1. Pd₂HfS₆ in P3m1, trigonal: G₀W₀@r2SCAN, with spin-orbit coupling where it matters, at 300 K density-of-states mass of the electrons by G0W0 2.45 mₑ
2. Zn2PN3 in Cmc21, temperature: 300: Boltzmann equation in r2SCAN mean lattice thermal conductivity in r2SCAN at 300 K 30.1 W/(m K), lattice thermal conductivity in its worst direction at 300 K by the Boltzmann equation in r2SCAN 27.67 W/(m K), ratio of the best direction's lattice thermal conductivity to the worst's at 300 K by the Boltzmann equation in r2SCAN 1.23, mean width of the phonons, as a share of their frequency, at 300 K by the Boltzmann equation in r2SCAN 1.04 %, share of the lattice thermal conductivity that is tunnelling between modes at 300 K by the Boltzmann equation in r2SCAN 0.65 %
3. Li₂NdAgBi in P4/nmm, tetragonal, compare: mixture: GGA-PBEsol (remark: 4f levels left out) volume in PBEsol 21.33 Å³ per atom, formation energy in PBEsol -0.519 eV per atom
4. ZnIn2TeS3 in P2/m: G0W0 with spin-orbit coupling theoretical band gap 1.90 eV
5. BPH₄ in Pmma, orthorhombic: r2SCAN+rVV10 energy of formation -0.17 eV per atom
6. LiAl(CN₂)₂(021) surface in Pbcn, orthorhombic: r²SCAN surface energy 0.60 J/m²
7. Cs₄ZnP₂ in R3̄m, rhombohedral: HSE net moment 0.00 μB per atom
8. YScTe₂Se₂ in P2₁/c, monoclinic, temperature: 600, bands: hse06, carriers: electrons, doping: 19: AMSET without the carriers' screening of phonons (r2SCAN's bands fitted to HSE06's, with spin-orbit coupling) Seebeck coefficient with 10¹⁹ electrons per cm³ at 600 K by AMSET -412 μV/K, peak power factor with electrons at 600 K by AMSET 40.2 μW/(cm K²), peak power factor with electrons at 600 K by AMSET along the best axis 119.5 μW/(cm K²), ratio of the best axis's peak power factor with electrons at 600 K by AMSET to the worst axis's at that doping 1000, peak figure of merit with electrons at 600 K for an assumed lattice 1.32
9. CsHgGaTe3 in C2/c, (001) surface: r²SCAN ionization potential 4.29 eV
10. Sr₄TiTa₃O₁₂(310) surface in Cmmm, orthorhombic: r²SCAN surface energy 1.38 J/m²
11. K₂FeO₃ in Cmcm, orthorhombic: r2SCAN+U density 3.30 g/cm³, energy above competing phases 24 meV/atom
12. TlLaSe₂ in R3̄m, rhombohedral: r2SCAN+rVV10 net moment 0.00 μB per atom
13. Y₆Bi₅Te₇ in C222, orthorhombic: r2SCAN+rVV10, from the Fermi surface mean plasma frequency 4.39 eV
14. PbCdSiSe₄ in Fdd2, orthorhombic, temperature: 300: Boltzmann equation in r2SCAN+rVV10 mean lattice thermal conductivity at 300 K by the Boltzmann equation in r2SCAN 0.44 W/(m K), lattice thermal conductivity in its worst direction at 300 K by the Boltzmann equation in r2SCAN 0.40 W/(m K), ratio of the best direction's lattice thermal conductivity to the worst's at 300 K by the Boltzmann equation in r2SCAN 1.30, mean width of the phonons, as a share of their frequency, in r2SCAN with dispersion forces at 300 K 4.9 %, share of the lattice thermal conductivity that is tunnelling between modes in r2SCAN with dispersion forces at 300 K 38 %
15. TaVIr₆ in Fm3̄m, cubic: r²SCAN net moment 0.00 μB per atom
16. trirutile magnesium tantalate, temperature: 300, grain: 20: Boltzmann equation in r2SCAN mean lattice thermal conductivity at 300 K by the Boltzmann equation in r2SCAN 6.32 W/(m K), lattice thermal conductivity in its worst direction at 300 K by the Boltzmann equation in r2SCAN 5.63 W/(m K), ratio of the best direction's lattice thermal conductivity to the worst's at 300 K by the Boltzmann equation in r2SCAN 1.18, mean width of the phonons, as a share of their frequency, at 300 K by the Boltzmann equation in r2SCAN 3.20 %, share of the lattice thermal conductivity that is tunnelling between modes at 300 K by the Boltzmann equation in r2SCAN 8.57 %, mean lattice thermal conductivity in r2SCAN at 300 K in grains of 20 nm 3.2 W/(m K)
17. Sc₄MgRu₅ in P4/mmm, tetragonal: r2SCAN, with independent particles film's extinction coefficient k at 365 nm 2.16, film's refractive index n at 365 nm 3.19
18. KHgI₃ (potassium triiodomercurate) in Pna2₁, orthorhombic: HSE06 with spin-orbit coupling share of the conduction edge's spins on one axis in HSE06 97 %, spin splitting at the conduction edge in HSE06 3 meV, band gap with spin-orbit coupling in HSE06 2.60 eV, share of the valence edge's spins on one axis in HSE06 62 %, spin splitting at the valence edge in HSE06 2 meV, Rashba coefficient of the valence edge in HSE06 0.07 eV Å
19. thortveitite-type scandium disilicate(201̄) surface: r2SCAN+rVV10 surface energy 1.39 J/m²
20. HfTa₃Nb₄ in Im3̄m, cubic: r²SCAN volume 18.4 Å³ per atom
21. Ta₂V₄O₉ in P3̄c1, trigonal: r2SCAN+U largest atomic moment 2.16 μB, magnetisation 0.00 T, lead of parallel spins over the best other order -184 meV per magnetic atom
22. AgAuInSb in P3m1: r²SCAN net moment 0.00 μB per atom
23. Ni₃Si₂ in P3̄m1, trigonal: r²SCAN volume 11.8 Å³ per atom
24. ZnGa₄Sb₄Te(130) surface in P1, triclinic: r2SCAN+rVV10 surface energy 0.66 J/m²
25. ordered CdSe₀.₅S₀.₅(101̄0) surface in P3m1, trigonal: r²SCAN surface energy 0.37 J/m²
26. Ta₆InSb in Pm3̄, cubic: GGA-PBEsol density 15.14 g/cm³, energy above competing phases 71 meV/atom, states at Fermi level 1.31 per eV per atom
27. MgBeS₂ in I4̄2d, tetragonal: r²SCAN density 2.23 g/cm³, energy above competing phases 63 meV/atom, cohesive energy 4.24 eV/atom
28. NaAgSb₂ in Pna2₁, orthorhombic: HSE theoretical least direct gap 1.09 eV, density 5.53 g/cm³, energy above competing phases 0 meV/atom
29. NaI (sodium iodide) in P6₃/mmc, hexagonal: r²SCAN volume 41.1 Å³ per atom [observed: NaI (Fm-3m): volume = 33.90 Å³/atom (diffraction)]
30. NaSrHgBi in P4/nmm, tetragonal: AMSET without the carriers' screening of phonons (r2SCAN's bands fitted to HSE06's, with spin-orbit coupling) mobility of holes at 300 K by AMSET 152 cm²/(V s), peak power factor with holes at 300 K by AMSET 91.1 μW/(cm K²), Seebeck coefficient with 10¹⁹ holes per cm³ at 300 K by AMSET 380 μV/K, peak figure of merit with holes at 300 K for an assumed lattice 1.13, mobility of holes at 300 K by AMSET along the second-best axis 118 cm²/(V s), rate at which polar phonons scatter holes in the pure crystal at 300 K 32.1 per ps
31. VTc in Pm-3m: GGA-PBEsol energy of formation -0.37 eV per atom
32. OsIrGeAs3 in Pm: r2SCAN+rVV10 shear modulus 124 GPa, Young's modulus 301 GPa